## hexagonal Mo3 Re1 S8 [P-6m2], at 1.5 GPa
PBE results
average DOS within approximately ±0.4 eV of the Fermi level: 0.260 states/eV per atom

## SiO2 [Ima2], -0.75% uniaxial strain along [100]
PBEsol results
strain energy: 0.028 meV atom⁻¹
uniaxial stress (tension positive): -0.087 GPa

## hexagonal Co3 La2 Ni9 P7 [P-6]
PBE results
maximum local spin moment: 0.000 μ_B

## cubic magnesium telluride [Fm-3m]
PBEsol results
volume per atom: 25.7 Å3/atom
experimental value: MgTe (P63mc): volume = 32.42 Å³/atom (diffraction)

## Pb2GeSi [R3m]
PBE results
wavenumber of the lowest-lying optical phonon at the Brillouin zone centre (negative if imaginary): 33.10 cm^-1

## monoclinic Ga1 N8 Sc3 Y4 [P2/m]
HSEsol results
calculated minimum vertical band gap: 1.166 eV

## rhombohedral As4 Cd1 S1 Y4 [R3m], [0001] axis strained uniaxially by +2%
PBE results
volume per atom: 32.7 Å3/atom

## rhombohedral Fe2 In3 S8 Sc1 [R-3m]
r2SCAN results
magnetic moment: 0.57 Bohr magnetons per atom

## ZnCdSSe [Pm]
r2SCAN results
cell length a: 7.101 Å
b-axis lattice constant: 4.053 Å
lattice parameter c: 7.110 Å
density ρ: 5.003 g/cm^3
average nearest-neighbor distance: 2.431 Å
β (conventional cell): 110.4 degrees

## tetragonal N2 Rb1 [I4/mmm], +1.5% equibiaxial strain in (100)
LDA results
wavenumber of the lowest-lying optical phonon at the Brillouin zone centre (negative if imaginary): 193.5 cm^-1

## tetragonal Ba1 Ca1 Hf2 O6 [P4/mmm]
SCAN results
electron effective mass: 0.50 m0

## orthorhombic Ag1 F4 Li2 [Cmmm]
PBEsol results
volume per atom: 12.2 Å3/atom

## monoclinic Hf1 Si2 Zr1 [P2₁/m], +1% equibiaxial strain in (001)
PBE results
calculated bandgap: 0.00 eV

## orthorhombic Ge7 Pb1 [Pmm2]
PET-MAD-S 1.6 (machine-learned potential) results
polycrystalline shear modulus in the Voigt-Reuss-Hill approximation: 30.66 GPa
E_Hill: 77.48 GPa

## monoclinic Mg3 O4 Zn1 [C2/m], C2/m-ordered, unlike-pair fraction 42%
PBEsol results
volume per atom: 9.4 Å3/atom

## orthorhombic sodium trifluorozincate [Pnma], +3% equibiaxial strain in (001)
PBEsol results
electron effective mass: 0.48 m0

## cubic niobium(III) nitride
PET-OMat-S (machine-learned potential) results
polycrystalline shear modulus in the Voigt-Reuss-Hill approximation: 69.32 GPa
E_Hill: 191.5 GPa
C11: 546.9 GPa
C12: 130.0 GPa
C44: 25.82 GPa
isotropic Poisson ratio (VRH): 0.381
experimental value: shear modulus = 165 GPa (Voigt average of elastic constants measured by neutron scattering), Young's modulus = 360 GPa (cubic, 298 K), C11 = 608 GPa (295 K, neutron scattering), C12 = 134 GPa (295 K, neutron scattering), C44 = 117 GPa (295 K, neutron scattering), Poisson's ratio = 0.26 (sound velocity)

## cubic caesium tin iodide, -0.8% equibiaxial strain in (111)
PBE results
remark: doubtful
strain energy: 0.403 meV atom⁻¹

## trigonal Cd5 Mg1 S6 [P31m], under uniaxial strain of +3% in the [0001] direction, other dimensions fixed
PET-OMat-S (machine-learned potential) results
strain energy: 5.968 meV atom⁻¹
uniaxial stress (tension positive): 2.485 GPa

## NaCu3S2 [C2/m]
PBEsol results
calculated bandgap: 0.27 eV

## TiVO4 [I-4m2]
vdW-DF results
average DOS within approximately ±0.2 eV of the Fermi level: 0.560 states/eV per atom
maximum local spin moment: 1.002 μ_B

## wurtzite tin monocarbide, +1.5% equibiaxial strain in (0001)
PBE results
remark: doubtful
mean high-frequency relative permittivity: 10.92

## monoclinic As1 Nb1 P1 Ta1 [Pc], -1.6% equibiaxial strain in (010)
PBE results
volume per atom: 16.4 Å3/atom

## thortveitite-type manganese(II) pyrovanadate
PBEsol results
maximum local spin moment: 3.700 μ_B
experimental value: Mn2V2O7 (alpha, triclinic, P-1): ordered moment = 5.19 μB (single crystal, for Mn, 4 K, single-crystal neutron diffraction refinement)

## trigonal titanium disulphide [P-3m1]
PBE+D3(BJ) results
Fermi-level density of states: 0.174 states/eV per atom
mean Fermi velocity ⟨v_F⟩: 3.070 10⁵ m/s

## monoclinic Ag2 Cu1 Sn1 [Pm]
PBE results
heat of formation: 0.04 eV atom⁻¹

## monoclinic Au1 Cu3 Sn4 [P2/m]
PBEsol results
shortest Au–neighbor distance in the first coordination shell: 2.559 Å
distance from gold to the furthest atom in its first coordination sphere: 2.813 Å

## rhombohedral lead(II) zirconate [R3m]
PBEsol results
heat of formation: -2.60 eV atom⁻¹

## tetragonal As2 Ga2 In1 Sb1 [I-4m2]
PET-OMat-S (machine-learned potential) results
volume per atom: 27.8 Å3/atom

## Sr2FeTaO6 [P4/mmm], -1.6% uniaxial strain along [100]
SevenNet-0 (machine-learned potential) results
volume per atom: 13.0 Å3/atom
experimental value: unstrained Sr2FeTaO6 (P21/c): volume = 12.57 Å³/atom (diffraction)

## monoclinic Cl3 Si1 [C2/m]
r2SCAN+D3(BJ) results
volume per atom: 28.3 Å3/atom

## hexagonal Mo1 S4 W1 [P-6m2]
PET-OMat-S+D3(BJ) (machine-learned potential) results
volume per atom: 17.6 Å3/atom